Na2NiIrO4 in P2/m by r²SCAN+U → cell volume per atom 10.7 Å^3/atom
YMoGe3 in P6_3/mmc by r2SCAN meta-GGA → V_zz(Ge) 4.00 ×10²¹ V/m², (V_xx − V_yy)/V_zz at the Ge site 0.30, abs(C_Q) for Ge 18.9 MHz, frequency of the uppermost Ge NQR line 3.13 MHz
Nb2MnGa3 in R-3m by r2SCAN meta-GGA → abs(C_Q) for Mn 7.52 MHz, frequency of the uppermost Mn NQR line 2.24 MHz, V_zz(Ga) -7.27 ×10²¹ V/m², (V_xx − V_yy)/V_zz at the Ga site 0.33, abs(C_Q) for Ga 30.0 MHz, frequency of the uppermost Ga NQR line 15.3 MHz
MnFeNiSn in F-43m by r2SCAN meta-GGA → unsigned on-site spin magnetic moment (Mn, w/ SOC) 3.54 μ_B, unsigned on-site spin magnetic moment (Ni, w/ SOC) 0.43 μ_B, total spin moment (SOC included) 4.63 μB per formula unit
MnIrZn4 in Cmcm by r2SCAN meta-GGA → mean Mn Bader volume 12.0 Å³, mean Ir Bader volume 20.4 Å³, mean Zn Bader volume 12.5 Å³
MnNi7 in Fm-3m by r2SCAN meta-GGA → mean Mn Bader volume 9.8 Å³, mean Ni Bader volume 11.0 Å³
DyNi(SO4)(OH)3 in Pnma by r²SCAN+U (remark: 4f levels left out; 4f moments left out) → dE_g/dP -26.5 meV/GPa, calculated slope of E_g versus the natural logarithm of volume 2.19 eV, calculated rate of change of the minimum vertical gap with the natural logarithm of volume 2.12 eV, logarithmic volume derivative of the magnetic moment 0.01, bulk modulus of elasticity 82.5 GPa
Sr3MgSi2O8 in C2/c by r2SCAN meta-GGA → calculated smallest direct band-gap energy E_g,dir 5.62 eV [experiment: Sr3MgSi2O8 (monoclinic P21/a, P21/c): band gap 5.96 eV (powder, diffuse reflectance spectroscopy)]